Computed values

With mBJ, we obtain for BaSr2Ti3O9 (P-3m1) a mean electron effective mass of 0.80 m_e.

Experiment gives C14H8S6 (P21/c) at ambient pressure a volume of 13.42 Å³/atom (298 K, diffraction). Calculations on C<sub>14</sub>H<sub>8</sub>S<sub>6</sub> (P2<sub>1</sub>/c) (under 3 GPa pressure) with rVV10 yield a volume of 11.2 Å³/atom.

Calculations on MnNb<sub>2</sub>Zr (P4/mmm) with HSE06 yield a density of states within about 0.2 eV of the Fermi level of 0.698 states/eV per atom and a mean Fermi velocity of 4.826 10⁵ m/s.

With r2SCANh, we obtain for Cs2PtBi2 (Cmcm) a theoretical smallest direct gap of 1.222 eV.

Calculations on Cu<sub>2</sub>Y<sub>2</sub>S (P-6m2) with PET-OMat-S (machine-learned potential) (remark: without LO-TO splitting) yield a highest zone-center phonon frequency of 275 cm-1.

With PBEsol, we obtain for Mg<sub>3</sub>Cd<sub>4</sub>S<sub>2</sub>Se<sub>5</sub> (R3m) ((11-20) plane strained biaxially by +2.4%, remaining dimensions unchanged) an energy relative to the unstrained cell of 11.16 meV/atom and a mean in-plane stress, positive in tension of 3.609 GPa.

Calculations on Cu<sub>2</sub>Ag<sub>2</sub>EuBaGe<sub>4</sub> (C222) with SevenNet-0 (machine-learned potential) yield a shear modulus (Hill average) of 18.05 GPa, a Young's modulus (Hill average) of 49.53 GPa, a Poisson's ratio (Hill average) of 0.372, a longitudinal speed of sound in a polycrystal of 3.473 km/s, a transverse speed of sound in a polycrystal of 1.570 km/s and an elastic Debye temperature of 191.3 K.

Calculations on VTe (Cmcm) (cell parameters taken from VSe) with HSE06 yield a net magnetic moment of 0.00 μB/atom.

Calculations on SrS<sub>3</sub> (Aea2) with HSE06 (remark: doubtful: two programs disagree under PBEsol) yield a mean electron effective mass of 0.79 m_e.

Calculations on SbInPAs (R3m) (at 4 GPa) with HSE06 yield a density of states within about 0.2 eV of the Fermi level of 0.142 states/eV per atom.

Calculations on Al<sub>3</sub>CuNi (Imm2) with PET-OMat-S (machine-learned potential) (remark: doubtful: it relaxed to a cell whose proportions differ from the given one's by over 8%) yield a formation energy of -0.29 eV/atom.

With r²SCAN, we obtain for Nb<sub>9</sub>Zr (P4/mmm) a volume of 18.5 Å³/atom.